Computed values

crystal; space group; system; theory; remark; result; experimental value
HgSi3Te6; P-1; NM calculation; DFT (PBE); -; enthalpy of formation -0.05 eV atom⁻¹; -
NaV2O4; C2/m; -; r2SCAN+U; -; average volume per atom 11.9 Å³ per atom; NaV2O4 (C2/c): volume 11.58 Å³/atom (293 K, diffraction)
CsNi2Te2; I4/mmm; double counting: fixed, kelvin: 600; PBEsol+DMFT at 600 K with a fixed double counting; -; spectral weight on magnetic ions normalised to the total at the poorer edge of the DMFT energy gap, assigned 0 if there is no gap or a broad band sets it 0.0 %; -
Rb4ZrS4; P-42_1c; -; DFT (PBE); -; theoretical energy band gap 2.90 eV; -
K2Ag2SiS4; Fddd; -; r2SCAN+rVV10; -; enthalpy of formation -0.92 eV atom⁻¹; -
BaAlGeH; P3m1; -; hybrid DFT (HSE06); -; theoretical Eg (direct) 1.64 eV; -
MgCuP; P6_3/mmc; -; DFT (r2SCAN); -; average volume per atom 15.5 Å³ per atom; -
PbNi3Mn4O12; Im-3; -; DFT (r2SCAN); -; theoretical Eg (direct) 0.34 eV; -
RbPt4Sb2; Cmmm; -; DFT (r2SCAN); -; net spin moment 0.00 Bohr magnetons per atom; -
SrPdGe; P2_13; -; DFT (PBE); -; net spin moment 0.00 Bohr magnetons per atom; -
Ba3NiPuO6; R-3c; -; DFT (r2SCAN); -; average volume per atom 16.2 Å³ per atom; -
rocksalt strontium monoselenide; -; -; DFT (r2SCAN); -; net spin moment 0.00 Bohr magnetons per atom; -
Sc2Co2Sn; P4/mbm; NM calculation; DFT (r2SCAN); -; "mass per unit volume 6.48 g/cm3; crystal binding energy relative to isolated atoms 4.41 eV atom⁻¹; N(EF) 0.762 per eV per atom"; -
KMo3S3; P63/m; -; HSEsol; -; enthalpy of formation -0.93 eV atom⁻¹; -
CaNi2Si; Pmmn; -; DFT (PBE); -; average volume per atom 17.2 Å³ per atom; CaNi2Si (P63/mmc): volume 17.16 Å³/atom (diffraction)
CaRhIn; Pnma; -; DFT (PBE); -; average volume per atom 22.4 Å³ per atom; -
hexagonal strontium monoaluminate; P6_322; -; DFT (r2SCAN); -; enthalpy of formation -3.28 eV atom⁻¹; SrAl2O4 (α, P21): formation enthalpy -2338.9 kJ/mol, or -3.463 eV/atom (298 K)
NaTiH4; P-6; -; DFT (r2SCAN); -; enthalpy of formation -0.29 eV atom⁻¹; -
ScTi2Al; I4/mmm; -; DFT (PBE); -; "mass per unit volume 3.82 g/cm3; signed distance to the hull of all other phases (positive above) 109 meV atom⁻¹; crystal binding energy relative to isolated atoms 4.70 eV atom⁻¹; N(EF) 1.30 per eV per atom"; -
BaHgO2; P-31m; -; G0W0 with spin-orbit coupling; -; theoretical energy band gap 3.75 eV; -
K4IrO5; I4; -; DFT (r2SCAN); -; "maximum on-site magnetic moment 1.02 Bohr magnetons; saturation magnetic polarisation Js 0.00 T; magnetic energy difference ΔE = E_other − EFM (lowest-energy other order) -9 meV per magnetic atom"; -
CoICl; I2_12_12_1; transition: Néel; r2SCAN linear response; -; "Curie-Weiss temperature from linear response -138 K; magnon band width W_mag (linear-response method) 25 meV; linear-response magnon speed 10.0 km/s"; -
ordered Hf0.5Zr0.5AsBr; Pmm2; -; r2SCAN+rVV10; -; "mass per unit volume 6.08 g/cm3; signed distance to the hull of all other phases (positive above) 112 meV atom⁻¹; crystal binding energy relative to isolated atoms 4.84 eV atom⁻¹"; -
Ca3Ir(CN)3; P6_3/m; -; hybrid DFT (HSE06); -; theoretical Eg (direct) 1.78 eV; -
LuGa; Cmcm; -; DFT (r2SCAN); the magnetic order is undecided; net spin moment 0.10 Bohr magnetons per atom; -
barium zinc oxide (BaZnO2); I-42d; -; DFT (r2SCAN); -; average volume per atom 15.8 Å³ per atom; BaZnO2 (P3121): volume 16.84 Å³/atom (diffraction)
calcium heptafluorotantalate (CaTaF7); P2_1/m; -; hybrid DFT (HSE06); -; enthalpy of formation -3.64 eV atom⁻¹; -
Cs3Mn4F17; P4mm; -; the learned potential PET-OMATPES, at its own relaxed structure and not DFT's; -; "MLIP-relaxed volume 20.56 Å³ per atom; MLIP formation energy (MLIP-relaxed structures) -2.822 eV atom⁻¹; MLIP energy above competing phases (MLIP-relaxed structures) 111 meV atom⁻¹"; -
SrMgAl; P-62m; -; DFT (r2SCAN); -; average volume per atom 29.0 Å³ per atom; -
Cs2AgTcCl6; Fm-3m; -; r2SCAN+rVV10; -; enthalpy of formation -1.53 eV atom⁻¹; -
Sc2MgAu4Al2; Amm2; no spin; DFT (r2SCAN); -; compression modulus 102 GPa; -
SrCrCl4; I4/mcm; u: 4.3, double counting: following, kelvin: 600; PBEsol+DMFT at 600 K with U = 4.3 eV, paramagnetic; -; "paramagnetic DMFT band gap 2.1 eV; largest screened local moment along one axis from paramagnetic DMFT 4.0 Bohr magnetons; maximum root-mean-square z component of the instantaneous local moment in DMFT 4.03 Bohr magnetons"; -